Ho2IrPt (space group P4/mmm, #123)
functional: r²SCAN
volume: 20.1 Å³/atom

spinel cadmium indate (space group Fd-3m, #227)
functional: r²SCAN
volume: 13.9 Å³/atom
experiment: volume 13.75 Å³/atom (diffraction)

LaIr (space group Fm-3m, #225)
functional: GGA-PBE
volume: 25.9 Å³/atom

LaNi2B2 (space group I4/mmm, #139)
functional: r²SCAN
volume: 13.5 Å³/atom

BaTeO3 (barium tellurite) (space group P21/m, #11)
functional: vdW-DF3-opt2
volume: 18.4 Å³/atom
experiment: volume 18.76 Å³/atom (diffraction)

SrAcI5 (space group P2/m)
functional: r2SCAN+rVV10
volume: 46.7 Å³/atom

Gd3Y2Pt2Pb (space group Fmm2)
functional: r²SCAN
volume: 26.7 Å³/atom

Sr3Ge2O7 (space group I4/mmm, #139)
functional: r²SCAN
volume: 12.1 Å³/atom

PbCu2O2 (space group C2/c)
functional: r²SCAN
volume: 15.0 Å³/atom
experiment: volume 15.08 Å³/atom (diffraction)

NeWS2 (space group P-6m2, #187)
functional: r2SCAN+rVV10
volume: 19.0 Å³/atom

CsInO2 (space group I-42d)
functional: r²SCAN
volume: 21.0 Å³/atom

ThOSe (thorium oxyselenide) (space group P4/nmm, #129)
functional: r²SCAN
volume: 19.2 Å³/atom
experiment: volume 19.10 Å³/atom (diffraction)

PaPt6B2 (space group R-3m)
functional: r²SCAN
volume: 15.4 Å³/atom

Ca8H (space group Fm-3m, #225)
functional: r²SCAN
volume: 37.0 Å³/atom

LiBa2ScSi2 (space group P-4m2)
functional: r2SCAN+rVV10
volume: 27.8 Å³/atom

ordered ZrAs0.5P1.5 (space group P4/nmm, #129)
functional: r²SCAN
volume: 17.4 Å³/atom

TiRe4OsN2 (space group P3m1, #156)
functional: GGA-PBEsol
volume: 11.9 Å³/atom

Ni3RhAs8 (space group P2/m, #10)
functional: r²SCAN
volume: 16.6 Å³/atom

RbAs4O6Br (space group P6/mmm, #191)
functional: vdW-DF3-opt2
volume: 18.4 Å³/atom

beta-LiPb (space group Pm-3m, #221)
functional: r2SCAN+rVV10
volume: 21.8 Å³/atom
experiment: volume 21.84 Å³/atom (diffraction)

rhombohedral yttrium oxychloride
functional: r2SCAN+D4
volume: 19.4 Å³/atom
experiment: YOCl (P4/nmm): volume 16.75 Å³/atom (diffraction)

scheelite-type cesium pertechnetate (space group I41/a, #88)
functional: GGA-PBEsol
volume: 21.0 Å³/atom

TiFeSi (space group Ima2, #46)
functional: BEEF-vdW
volume: 13.0 Å³/atom
experiment: volume 13.23 Å³/atom (diffraction)

BiHg4S2Cl5 (space group P21)
functional: HSE06+D3
volume: 27.7 Å³/atom